Simulation summary

crystal	symmetry	theory	volume [A^3/atom]	experimental value
La8CoNiRh2	Cmmm, #65	r²SCAN	32.4	-
BaSiN2	Pnma	r²SCAN	14.7	BaSiN2 (Cmce): volume 15.09 Å³/atom (150 K, diffraction)